Calculated properties

[DFT-LDA] nickel monotelluride (space group R3̄m): density of states within about 0.2 eV of the Fermi level = 0.588 states/eV per atom, mean Fermi velocity = 5.741 10⁵ m/s
[GGA-PBEsol] Ge₅S₂Se₂Te (space group R3̄m): volume = 21 Å³/atom
[GGA-PBE] ordered AlP₀.₅As₀.₅ (space group R3m), +1.2% (0001) biaxial strain: energy relative to the unstrained cell = 3.299 meV/atom, mean in-plane stress, positive in tension = 1.942 GPa
[GGA-PBE] CaCl2 (space group Fm-3m): calculated smallest direct gap = 4.876 eV; vs experimental value: CaCl2 (Pnnm): band gap 10.5 eV (single crystal, XPS and quantum yield)
[GGA-PBEsol] Na₂TiMoO₆ (space group R3): energy of formation = -2.4 eV/atom
[LAK] Rb₂PbO₃ (space group Cmcm) (remark: doubtful): hole mass (harmonic mean over directions) = 2.551 m_e
[PET-OMat-S (machine-learned potential)] half-Heusler GdNiSb: energy of formation = -0.9 eV/atom
[PBE+D3] Cu₂CdSnO₄ (space group C2/m), -2.4% (100) biaxial strain: volume = 14 Å³/atom
[PBE+D3(BJ)] ordered GaTe₀.₅Se₀.₅ (space group P3m1), +1.2% (0001) biaxial strain: lattice constant a = 3.985 Å, lattice constant c = 32.12 Å, density = 5.203 g/cm³, mean distance to the nearest neighbour = 2.525 Å, shortest distance from Ga to its first shell of neighbours = 2.442 Å, longest distance from Ga to its first shell of neighbours = 2.654 Å
[r²SCAN] α-nickel sulphide (space group P6₃/mmc), +1.2% (112̄0) biaxial strain: density of states within about 0.2 eV of the Fermi level = 0.590 states/eV per atom
[GGA-PBE] CsCu₃S₂ (space group P3̄m1), under uniaxial strain of -4.5% in the [11̄00] direction (remark: without LO-TO splitting): top optical phonon = 417 cm-1
[GGA-PBEsol] Ti2Nb2VN5 (space group I4mm): density of states within about 0.2 eV of the Fermi level = 0.512 states/eV per atom
[r2SCAN+D3(BJ)] α-argentic fluoride (space group Pbca), under uniaxial strain of -3% in the [100] direction: density of states within about 0.4 eV of the Fermi level = 0.529 states/eV per atom, uniaxial stress, positive in tension = -1.112 GPa
[SevenNet-0 (machine-learned potential)] Gd₂TiN₃ (space group Immm), +2% equibiaxial strain in (100), other strain components zero: energy relative to the unstrained cell = 12.39 meV/atom, mean in-plane stress, positive in tension = 7.047 GPa
[GGA-PBE] hP12-tungsten diboride: volume = 9 Å³/atom; vs experimental value: volume 8.91 Å³/atom (diffraction)
[GGA-PBE] WRuCo₆ (space group P6̄m2): density = 11.57 g/cm³, mean distance to the nearest neighbour = 2.495 Å, lattice constant a = 5.091 Å, lattice constant c = 4.083 Å, mean distance from the Ru site to its 12 nearest neighbours = 2.532 Å
[DFT-LDA] ordered Hf₀.₅Zr₀.₅S₂, two-dimensional crystal, +1% in-plane biaxial strain: electron affinity = 5.4 eV
[GGA-PBEsol] In4NPAs2 (space group Cm): lattice constant a = 15.00 Å, lattice constant b = 4.069 Å, lattice constant c = 7.045 Å, density = 5.693 g/cm³, mean distance to the nearest neighbour = 2.384 Å, β of the conventional cell = 117.4 °
[GGA-PBEsol] Sn₂SiGeO₈ (space group I4̄): energy of formation = -1.9 eV/atom
[HSE06@PBE] GaAl₂As₃ (space group Imm2), +3% (001) biaxial strain: calculated band gap = 1.7 eV
[optB88-vdW] ordered SnS₀.₂₅Se₀.₇₅ (space group Cc) (remark: doubtful: it includes the strain energy of another functional's geometry): energy of formation = -0.6 eV/atom
[DFT-LDA] Ga₂AlPAs₂ (space group I4̄m2): calculated band gap = 1.4 eV
[RPBE] ScGaAl₂O₆ (space group Cm) (remark: doubtful: it includes the strain energy of another functional's geometry): energy of formation = -2.6 eV/atom
[GGA-PBE] CoPtCu6 (space group P-6m2), +1.5% biaxial strain in the (0001) plane, other dimensions held: mean distance to the nearest neighbour = 2.601 Å, shortest distance from Pt to its first shell of neighbours = 2.631 Å, longest distance from Pt to its first shell of neighbours = 2.646 Å
[DFT-LDA] LiVO₂ (space group R3m) (remark: doubtful): volume = 8 Å³/atom
[GGA-PBEsol] manganese(II) metasilicate (space group R3̄), using the MnGeO₃ cell parameters: net moment = 0.0 μB/atom
[GGA-PBE] TiGeSi (space group F222): energy of formation = -0.5 eV/atom
[rSCAN] Ti₃Al₃C₅ (space group P6₃/mmc), +2% (0001) biaxial strain: calculated band gap = 0.0 eV
[HSE06@PBE] K6HgTe4 (space group P63mc): calculated band gap = 2.0 eV
[GGA-PBE] ordered Mg₀.₅Zn₀.₅O (space group R3̄m): lowest optical phonon at the zone centre (negative if imaginary) = 187.1 cm⁻¹
[GGA-PBE] Mo3InTe3 (space group P63/m), +2% uniaxial strain along [11-20], other dimensions held: calculated band gap = 0.0 eV; vs experimental value: unstrained Mo3InTe3 (P63/m): band gap 0 eV (a metal, no gap)
[MACE-MPA-0 (machine-learned potential)] NiCoPt₂ (space group Cmmm): volume = 14 Å³/atom